Calculated properties

Crystal & Symmetry & Functional & Remark & Static dielectric constant & experiment \\
\hline
fluorite CdF2 & Fm-3m & DFT (LDA) & - & 7.4 & static permittivity 8.33 (300 K, 100 kHz to 10 MHz) \\
PbSb2O6-type CaSb2O6 & P-31m & DFT-PBE & - & 9.8 & - \\
trigonal LaYS₃ & P3m1, no. 156 & DFT-PBE & doubtful & 21.1 & - \\
tetragonal Pb₂SnTiO₆ & P4mm, no. 99 & DFT-PBE & - & 57.9 & Pb2SnTiO6 (alloy, P4mm): static permittivity 941 (298 K, capacitance bridge) \\